{"compound": "C15 RbBi2", "method": "r2SCAN", "net spin moment [μB per atom]": 0.0}
{"compound": "NaBC", "space_group": "P6_3/mmc", "method": "diffusion Monte Carlo on cohesion (with LDA's fixed nodes)", "DMC cohesive energy [eV atom⁻¹]": 4.98}
{"compound": "Mo2Ni3Ge", "space_group": "P6_3/mmc", "method": "r2SCAN", "crystal density [g/cm3]": 9.81, "energy above the lowest-energy combination of other phases [meV atom⁻¹]": -16, "E_coh [eV atom⁻¹]": 5.03, "N(EF) [per eV per atom]": 0.69}
{"compound": "Co2ZnSi", "space_group": "P4/mmm", "method": "r2SCAN", "G [GPa]": 99, "Young modulus [GPa]": 255}
{"compound": "Ca3VO6", "space_group": "R-3", "method": "the RPA on the volume (on r²SCAN's orbitals)", "RPA atomic volume [Å³ per atom]": 13.57}
{"compound": "MnHfF6", "space_group": "Fm-3m", "method": "r2SCAN", "formation energy [eV atom⁻¹]": -3.7}
{"compound": "Ga8As7P", "space_group": "F-43m", "method": "HSE06", "formation energy [eV atom⁻¹]": -0.5}
{"compound": "AcIr", "space_group": "Cmcm", "method": "r2SCAN", "G [GPa]": 24, "Young modulus [GPa]": 65}
{"compound": "Co2AlGe", "space_group": "Fm-3m", "method": "r²SCAN+DMFT at 600 K with a fixed double counting", "percentage of magnetic-ion-derived states at the poorer edge of the DMFT gap Eg, reported as 0 if Eg is zero or set by a wide band [%]": 0.00}
{"compound": "Ti6SiN4", "space_group": "P6_3/mmc", "method": "r2SCAN", "remark": "the magnetic order is undecided", "max. atomic moment [Bohr magnetons]": 0.25, "net magnetization [T]": 0.09, "modulus of the electron spin polarization P(EF) [%]": 6, "energy of the lowest non-ferromagnetic order relative to the ferromagnetic state [meV per magnetic atom]": 1}
{"compound": "AgMg2InTe4", "space_group": "I-42m", "method": "HSE06", "computed direct gap Eg^dir [eV]": 2.06}
{"compound": "TaMoN(001)", "space_group": "P4/nmm", "method": "PBEsol", "work function Φ [eV]": 2.7}
{"compound": "Zn5SeS4", "space_group": "I-4m2", "method": "G0W0@r²SCAN", "computed smallest vertical QP gap minus fundamental QP gap (G₀W₀ without e–h interaction) [eV]": 0.00}
{"compound": "Na2OsO4", "space_group": "P-62m", "method": "r²SCAN+rVV10", "net spin moment [μB per atom]": 0.0}
{"compound": "LiBC", "space_group": "P63/mmc", "method": "r2SCAN", "net spin moment [μB per atom]": 0.0}
{"compound": "Ba4AsBr5", "space_group": "Immm", "method": "r2SCAN", "net spin moment [μB per atom]": 0.0}
{"compound": "MgTi3O6", "space_group": "R-3", "method": "r²SCAN+U", "bulk modulus B0 [GPa]": 154}
{"compound": "SiSeS", "space_group": "P2_1/c", "method": "HSE06", "computed energy gap [eV]": 3.7}
{"compound": "kotoite-type Cd3(BO3)2", "method": "r2SCAN", "average volume per atom [Å³ per atom]": 12, "measured": "volume 11.70 Å³/atom (290 K, diffraction)"}
{"compound": "ScFe8In4", "space_group": "I4/mmm", "method": "r2SCAN", "bulk modulus B0 [GPa]": 115}
{"compound": "SrRh6As4", "space_group": "P-6m2", "method": "r2SCAN", "computed energy gap [eV]": 0.0}
{"compound": "CdZnTe2", "space_group": "I-42d", "method": "r2SCAN", "formation energy [eV atom⁻¹]": -0.6}
{"compound": "Ti3O2", "space_group": "R-3c", "method": "derived from r²SCAN and from the RPA on formation and cohesion (on r²SCAN's orbitals)", "random-phase approximation energy of formation relative to the DFT value [eV atom⁻¹]": 0.079}
{"compound": "triclinic NiV2O6", "method": "r²SCAN+U", "average volume per atom [Å³ per atom]": 11, "measured": "volume 10.88 Å³/atom (diffraction)"}